BKS (force field) gives α-cristobalite silica (No. 92) ((100) in-plane biaxial strain of +1%) a mean atomic volume of 13.4 Å^3/atom. Experimentally, unstrained SiO2 (P41212) has a volume of 14.36 Å³/atom (301 K, diffraction).